| crystal | symmetry | system | lab value | method | remark | result |
|---|---|---|---|---|---|---|
| Ge1 Pt2 Sr1 Zn1 (100) surface | I-4m2 | 4.3 Å thick | - | HSE | doubtful | work function φ 3.43 eV |
| ordered In0.5Al0.5As0.25Sb0.75 (11-20) surface | P3m1 | 4.4 Å thick | - | LDA | - | theoretical energy gap 1.55 eV |
| Ga3 In4 Se1 Te6 | P-1 | neutral vacancy on the Te sublattice (V_Te) (next to 2 Ga and 4 In), 28-atom supercell, referenced to the pure elements | - | BEEF-vdW | doubtful: it includes the strain energy of another functional's geometry | defect formation energy 0.78 eV |
| Be1 Hg2 Te3 | P3m1 | - | - | GGA-PBEsol | - | B_0 45 GPa |
| LaInZnTe2Se | Pm | - | - | HSE | - | direction-averaged hole mass m_h (harmonic mean) 0.457 m_0; Hill shear modulus 12.64 GPa; Young's modulus E in the Hill approximation 30.50 GPa; ΔE_mix vs. P21/m LaInZnTe3 and P21/m LaInZnSe3 9.642 meV per atom; ν_H 0.206; longitudinal wave velocity of the polycrystalline aggregate 2.563 km s⁻¹ |
| Cs1 F3 In1 | R-3 | - | - | GGA-PBEsol | - | formation energy per atom -2.48 eV/atom |
| FeAl3Si2 | Pbcn | Co substituting for Fe, 1 in 4 | - | HSE | - | N(E) within ~0.4 eV of E_F 0.188 states/eV per atom |
| Ga1 Mg1 Pt2 | P6_3/mmc | neutral Pt interstitial (Pt_i), 32-atom supercell, referenced to the pure elements | - | LDA | doubtful: it includes the strain energy of another functional's geometry | defect formation energy -1.29 eV |
| Ga2 Te5 | Cmc2_1 | sheet, 2-layer | Ga2 Te5 (I4/m): smallest direct gap 1.36 eV (film, optical absorption corrected for scattering) | r2SCAN+D3(BJ) | - | theoretical minimum direct band gap 0.967 eV |
| Co3Ag2Al | C2/m | (100) surface, 16.2 Å film | - | GGA-PBEsol | - | theoretical energy gap 0.00 eV |
| YRu2Ga2B | P4/mmm | Ir substituting for Ru, 1 in 8 | - | GGA-PBEsol | - | substitutional energy -0.25 eV |
| In3Ga2As3Sb2 | F222 | - | - | r²SCAN | - | lattice parameter a 6.106 Å; lattice parameter b 6.107 Å; lattice parameter c 30.74 Å |
| Ga3 In3 Se4 Te2 | Cm | sheet, 2-layer | - | LDA | - | theoretical minimum direct band gap 1.026 eV |
| ordered SrPd2P1.5Sb0.5 | P-4m2 | neutral interstitial H (H_i), 30-atom supercell, referenced to the pure elements | - | GGA-PBEsol | - | defect formation energy 0.24 eV |
| Sr2SnO4 | Cmce | Nb substituting for Sn, 1 in 4 | - | GGA-PBEsol | - | substitutional energy -2.29 eV |
| ordered Sc2Se0.5S1.5Te | Cm | - | - | rVV10 | - | ΔE_mix vs. R3m Sc2Se2Te and R3m Sc2S2Te 6.482 meV per atom |
| Co1 Ni5 (11-20) surface | P-6m2 | 6.1 Å thick | - | GGA-PBEsol | - | work function φ 4.65 eV |
| Ca3 Ir2 Zn3 (001) surface | Cmcm | 14.8 Å thick | - | HSE | - | N(E) within ~0.2 eV of E_F 0.198 states/eV per atom |
| Cu2 Ge1 S2 Se2 Zn1 (010) surface | Pmn2_1 | 13.2 Å thick | Cu2 Ge1 S2 Se2 Zn1 (alloy, I-4): band gap 1.69 eV (film, external quantum efficiency edge) | HSE | - | theoretical minimum direct band gap 1.784 eV |
| In6 La1 | P4/nbm | - | - | MACE-MPA-0 (machine-learned potential) | - | stiffness matrix element C44 10.92 GPa; ν_H 0.379; longitudinal wave velocity of the polycrystalline aggregate 2.983 km s⁻¹; polycrystalline shear wave velocity 1.318 km s⁻¹; Debye temperature from elastic constants 146.0 K |
| BaNi2Si | Pmmn | (100) surface, 4.0 Å film | - | GGA-PBEsol | - | surface formation energy 1.23 J/m² |
| Pd2 Sb1 Sn4 (0001) surface | R-3m | 9.5 Å thick | - | PBEsol+DMFT | - | theoretical energy gap 0.00 eV |
| Br1 I2 P1 Zn3 | Pm | neutral vacancy on the I sublattice (V_I) (3-fold site), supercell of 28 atoms | - | SOGGA11 | - | theoretical energy of the lowest unoccupied state relative to the highest occupied state 0.464 eV |
| B2PSb | R3m | (11-20) surface, 5.2 Å film | - | HLE16 | - | work function φ 6.42 eV |